DFT results

Within MACE-MPA-0+D3(BJ) (machine-learned potential), Pb2ZrTiO6 (R3m) is found to have a mean atomic volume of 13.7 A^3/atom.
ScGe2SbTe5 (P3m1) (-1.6% biaxial strain in the (0001) plane) was studied in rVV10, where its mean atomic volume equals 29.9 A^3/atom.
SnSi3CGe3 (Cm) ((100)-plane biaxial strain: +0.5%) was studied in PET-OMat-S (machine-learned potential), where its mean atomic volume equals 20.3 A^3/atom.
HZO (HfZrO4) (P-4m2) was studied in LDA, where its mean atomic volume equals 10.6 A^3/atom.
GaBNSb (P-6m2) was studied in PBE+D3(BJ), where its mean atomic volume equals 18.1 A^3/atom.
spinel cadmium thioaluminate (Fd-3m) was studied in PW91, where its mean atomic volume equals 19.9 A^3/atom. Measurements on CdAl2S4 (I-4) find a volume of 22.82 Å³/atom (diffraction).
lautite (CuAsS) was studied in LDA, where its mean atomic volume equals 18.4 A^3/atom. Experimentally, it has a volume of 19.35 Å³/atom (298 K, diffraction).
SnSi2 (P3m1) was studied in LDA, where its mean atomic volume equals 23.7 A^3/atom.